DFT results

Within DFT-LDA, a Cl-on-Te substitution (Cl_Te) (next to 6 Ge) in ScGe2SbTe5 (P3m1, no. 156) (doped with 5% chlorine) is found to have a calculated largest eigenvalue gap in the neighborhood of the Fermi level of 0.422 eV and a calculated occupied-unoccupied gap of 0.000 eV.
MoW3S8 (Imm2, no. 44) was studied in DFT-LDA, where its calculated largest eigenvalue gap in the neighborhood of the Fermi level equals 0.764 eV and its calculated occupied-unoccupied gap equals 0.764 eV. In experiments on Mo0.25W0.75S2 (alloy, P63/mmc), the optical gap is 1.9 eV (1 layer, reflectance contrast at room temperature).
Ga2AlN3 (P3m1) was studied in PBE+D3, where its calculated largest eigenvalue gap in the neighborhood of the Fermi level equals 2.655 eV and its calculated occupied-unoccupied gap equals 2.655 eV. In the lab, Ga2AlN3 (alloy, P63mc) shows a band gap of 4.09 eV (film, photoluminescence peak).
The neutral Hg vacancy (V_Hg) in hexagonal HgO (P3_121, no. 152) (24-atom simulation cell) was studied in r2SCAN+D3(BJ), where its calculated largest eigenvalue gap in the neighborhood of the Fermi level equals 0.739 eV and its calculated occupied-unoccupied gap equals 0.282 eV. When undoped HgO (Pnma) is measured, the band gap is 2.2 eV.
A Bi-on-Se substitution (Bi_Se) (next to 3 W) in WMoS3Se (P3m1, no. 156) (doped with 16.7% bismuth) was studied in GFN1-xTB (tight binding), where its calculated largest eigenvalue gap in the neighborhood of the Fermi level equals 0.346 eV and its calculated occupied-unoccupied gap equals 0.000 eV.
Neutral H at an interstitial site (H_i) in willemite-II Si3N4 (28-atom simulation cell) was studied in DFT (PBE), where its calculated largest eigenvalue gap in the neighborhood of the Fermi level equals 4.050 eV and its calculated occupied-unoccupied gap equals 0.000 eV. In experiments on undoped Si3N4 (amorphous), the band gap is 5.0 eV (approximate value).
Within LDA (VWN), Ga5AlP4As2 (P3m1) is found to have a calculated largest eigenvalue gap in the neighborhood of the Fermi level of 0.816 eV and a calculated occupied-unoccupied gap of 0.816 eV.
Within DFT-LDA, rock-salt CaS (Fm-3m) is found to have a calculated largest eigenvalue gap in the neighborhood of the Fermi level of 2.016 eV and a calculated occupied-unoccupied gap of 2.016 eV. As measured, it has a band gap of 4.4 eV (indirect).
Na2Ag2SeTe (P4mm, no. 99) was studied in r2SCAN meta-GGA, where its calculated largest eigenvalue gap in the neighborhood of the Fermi level equals 0.638 eV and its calculated occupied-unoccupied gap equals 0.638 eV.
GaAlO3 (Cc, no. 9) was studied in DFT (PBEsol), where its calculated largest eigenvalue gap in the neighborhood of the Fermi level equals 3.308 eV and its calculated occupied-unoccupied gap equals 3.308 eV. In experiments on GaAlO3 (alloy, R-3c), the band gap is 6.45 eV (film, XPS energy-loss onset).
Within HSE03, an I-on-Se substitution (I_Se) (next to 3 Sn) in ZrSn3Se8 (P-3m1, no. 164) (doped with 6.25% iodine) is found to have a calculated largest eigenvalue gap in the neighborhood of the Fermi level of 0.416 eV and a calculated occupied-unoccupied gap of 0.000 eV.
The neutral Ti vacancy (V_Ti) in TiSiN2O (Cc, no. 9) (40-atom simulation cell) was studied in r2SCAN meta-GGA (remark: doubtful), where its calculated largest eigenvalue gap in the neighborhood of the Fermi level equals 1.200 eV and its calculated occupied-unoccupied gap equals 0.706 eV.
Within RPBE, a Bi-on-Cd substitution (Bi_Cd) in Mg2CdZnO4 (R3m, no. 160) (1 out of 4) is found to have a calculated largest eigenvalue gap in the neighborhood of the Fermi level of 1.595 eV and a calculated occupied-unoccupied gap of 0.000 eV.
A neutral As antisite on the P site (As_P) in Al3PAs2 (Imm2, no. 44) (30-atom simulation cell) was studied in HSE06@PBE, where its calculated largest eigenvalue gap in the neighborhood of the Fermi level equals 2.147 eV and its calculated occupied-unoccupied gap equals 2.147 eV.
ScGa2Al3N6 (Cm, no. 8) was studied in HSEsol, where its calculated largest eigenvalue gap in the neighborhood of the Fermi level equals 4.422 eV and its calculated occupied-unoccupied gap equals 4.422 eV.
A neutral Ta vacancy in sulvanite-type Cu3TaSe4 (P-43m) (32-atom cell) was studied in DFT-LDA, where its calculated largest eigenvalue gap in the neighborhood of the Fermi level equals 1.131 eV and its calculated occupied-unoccupied gap equals 0.000 eV. In experiments on undoped Cu3TaSe4 (P-43m), the band gap is 2.43 eV (powder, optical absorption).
Within SCAN, neutral H at an interstitial site (H_i) in LaYGeO5 (Pc, no. 7) (32-atom simulation cell) is found to have a calculated largest eigenvalue gap in the neighborhood of the Fermi level of 2.574 eV and a calculated occupied-unoccupied gap of 1.004 eV.
Within DFT-LDA, Ge3SiO8 (C2/m, no. 12) is found to have a calculated largest eigenvalue gap in the neighborhood of the Fermi level of 2.172 eV and a calculated occupied-unoccupied gap of 2.172 eV.
Within DFT (PBEsol), a S-on-As substitution (S_As) in Al2PAs (R3m, no. 160) (+1.2% biaxial strain in the (0001) plane (cubic {111}), 1 in 7 substituted) is found to have a calculated largest eigenvalue gap in the neighborhood of the Fermi level of 1.329 eV and a calculated occupied-unoccupied gap of 0.000 eV.
Within PBE+D3, La3Al3N2O6 (Cm, no. 8) is found to have a calculated largest eigenvalue gap in the neighborhood of the Fermi level of 2.511 eV and a calculated occupied-unoccupied gap of 2.511 eV.
ZnS (I-4m2, no. 119) (with -1% equibiaxial strain applied parallel to (001)) was studied in DFT (PBEsol), where its calculated largest eigenvalue gap in the neighborhood of the Fermi level equals 2.092 eV and its calculated occupied-unoccupied gap equals 2.092 eV. Measurements on unstrained ZnS (cubic, F-43m) find a band gap of 3.68 eV (298 K).
An Ag-on-Hg substitution (Ag_Hg) in HgTe (P3_221, no. 154) (1 out of 12) was studied in PBE+D3, where its calculated largest eigenvalue gap in the neighborhood of the Fermi level equals 0.228 eV and its calculated occupied-unoccupied gap equals 0.000 eV. As measured, undoped HgTe (F-43m) has a band gap of 0.0 eV (300 K).
Within HSE06 hybrid DFT, Ga5InN6 (P3m1, no. 156) is found to have a calculated largest eigenvalue gap in the neighborhood of the Fermi level of 2.016 eV and a calculated occupied-unoccupied gap of 2.016 eV.
A neutral N-on-Se antisite in ZnN2H4Se (P21) (32-atom cell) was studied in PBE0 (remark: doubtful), where its calculated largest eigenvalue gap in the neighborhood of the Fermi level equals 2.403 eV.
A neutral Ga-on-Zn antisite in InGaZnO4 (R3m) (28-atom cell) was studied in PBE+D3(BJ), where its calculated largest eigenvalue gap in the neighborhood of the Fermi level equals 1.398 eV and its calculated occupied-unoccupied gap equals 0.000 eV. Measurements on undoped InGaZnO4 (R-3m) find a band gap of 3.27 eV (powder, optical gap).
The neutral O vacancy (V_O) (site 3 of 4) in Mg3ZnO4 (Pm, no. 6) (32-atom simulation cell) was studied in PBE+D3(BJ), where its calculated largest eigenvalue gap in the neighborhood of the Fermi level equals 1.914 eV and its calculated occupied-unoccupied gap equals 1.914 eV.
Within HSE06 hybrid DFT, the neutral Al vacancy (V_Al) (site 3 of 6) in Al3As2Sb (P3m1, no. 156) (48-atom simulation cell) (remark: doubtful) is found to have a calculated largest eigenvalue gap in the neighborhood of the Fermi level of 0.932 eV, a net magnetic moment of the simulation cell (spin only) of 0.500 μ_B and a highest spin magnetic moment among all atomic sites of 0.095 μ_B.
Within HSE06@PBE, Al2GaAs3 (Cc, no. 9) is found to have a calculated largest eigenvalue gap in the neighborhood of the Fermi level of 2.082 eV and a calculated occupied-unoccupied gap of 2.082 eV.
An As-on-Te substitution (As_Te) (site 7 of 7) in GeBi3SbTe7 (P3m1, no. 156) (doped with 4.76% arsenic) was studied in r2SCAN+rVV10, where its calculated largest eigenvalue gap in the neighborhood of the Fermi level equals 0.315 eV and its calculated occupied-unoccupied gap equals 0.000 eV.
Within DFT-LDA, a freestanding sheet of GaS (at an in-plane biaxial strain of +1.2%) is found to have a calculated largest eigenvalue gap in the neighborhood of the Fermi level of 1.641 eV and a calculated occupied-unoccupied gap of 1.641 eV.
Within r2SCAN meta-GGA, the neutral S vacancy (V_S) (site 1 of 2) in 4H-SnS2 (P6_3mc, no. 186) (24-atom simulation cell) is found to have a calculated largest eigenvalue gap in the neighborhood of the Fermi level of 0.674 eV and a calculated occupied-unoccupied gap of 0.674 eV. Measurements on undoped SnS2 (4-layer polytype, P63mc) find a band gap of 2.22 eV (optical absorption).
Within HSE06 hybrid DFT, the neutral Cl vacancy (V_Cl) (next to 3 K and 3 Na) in K2NaCl3 (P-3m1, no. 164) (in-plane biaxial strain of -1.2%, (0001) orientation (pseudocubic {111}), 24-atom simulation cell) is found to have a calculated largest eigenvalue gap in the neighborhood of the Fermi level of 4.701 eV, a calculated occupied-unoccupied gap of 0.473 eV, a net magnetic moment of the simulation cell (spin only) of 1 μ_B and a highest spin magnetic moment among all atomic sites of 0.011 μ_B.